Calculated properties

NbW2V3C3 (R3, No. 146); vdW-DF-cx; V/N 11.8 Å3/atom
Al4AsSb3 (R3m, No. 160); r²SCAN; V/N 27.8 Å3/atom
galena (PbS) (Fm-3m, No. 225); PBEsol; V/N 25.7 Å3/atom [expt.: volume = 26.06 Å³/atom (250 K, diffraction)]
TiPdSi2 (Pmc21, No. 26); PBEsol; V/N 14.5 Å3/atom
CoAu3 (Pm-3m); EAM (force field) (remark: not the ground state); V/N 15.5 Å3/atom
AgTaS3 (Cmcm, No. 63); PBE; V/N 18.9 Å3/atom [expt.: volume = 18.39 Å³/atom (diffraction)]
K2MgCrF6 (I4/mmm, No. 139); PBE; V/N 14.4 Å3/atom
rhombohedral KNbO3; PBE; V/N 13.4 Å3/atom [expt.: KNbO3 (P4mm): volume = 12.98 Å³/atom (diffraction)]